First-principles data

GGA-PBE run on NaLaZrTiO6 (P2/m) finished: energy of formation = -3.06 eV per atom
GGA-PBE run on cubic pyrochlore yttrium pyrogermanate, point defect Bi_Ge, 1 in 8 finished: substitution energy = 3.53 eV
revTPSS run on InAlPSb (11-20) (R3m), 8.5 Å film finished: electron affinity = 3.97 eV
GGA-PBE run on CoFe (Imma), (010) surface, 5.9 Å film finished: computed band gap = 0.00 eV [experimental value: bulk CoFe (phase not stated): band gap = 0 eV (metallic, no gap)]
PET-MAD-S 1.6 (machine-learned potential) run on bct indium (001), 9.1 Å film finished: surface energy = 0.44 J/m² [experimental value: In (I4/mmm): mean surface energy = 0.63 J/m² (generally measured just below the melting point)]
r²SCAN run on HfTaNbC3 (Imm2), (010) surface, 6.7 Å film finished: work function = 3.26 eV
PBE+D3(BJ) run on cadmium zinc bromide CdZnBr4 (C2/m) finished: volume = 27.1 Å³ per atom
GGA-PBEsol run on Tl2ZnGeSe4 (100) (I-42m), 11.9 Å film finished: ionization potential = 5.54 eV
GGA-PBEsol run on SnSiO4, slab cut parallel to the (010) plane, about 10 Å thick ({110} on the underlying tetragonal axes), with Se for the outermost O finished: density of states within about 0.2 eV of the Fermi level = 0.151 states/eV per atom
r²SCAN run on TaSi3C4 (11-20) (P3m1), 6.3 Å film finished: electron affinity = 3.97 eV
r²SCAN run on W2Mo (Cmmm) finished: density of states within about 0.2 eV of the Fermi level = 0.463 states/eV per atom
rev-vdW-DF2 run on BN (boron nitride) (P-6m2), 2D sheet, 2 layers finished: cleavage energy = 0.38 J/m²
GGA-PBEsol run on quartz (silica) (P3221), (0001)-oriented surface, 16.3 Å film finished: electron affinity = 4.57 eV [experimental value: SiO2 (phase not stated): electron affinity = 0.9 eV]
GGA-PBEsol run on AuCd3 intermetallic (Pm-3m) finished: volume = 19.2 Å³ per atom [experimental value: AuCd3 (P63cm): volume = 20.38 Å³/atom (diffraction)]
GGA-PBE run on sodium tantalum niobium oxide Na2TaNbO6 (C2), point defect Hg_Na (site 2 of 2), 16.7% Hg finished: lattice constant a = 5.247 Å, lattice constant b = 9.748 Å, lattice constant c = 5.779 Å, mean distance from the doped site to its 7 nearest neighbours = 2.615 Å, change in volume per atom = 4.453 %
HSE run on Al2PAs (100) (P-4m2), 13.9 Å film finished: electron affinity = 4.32 eV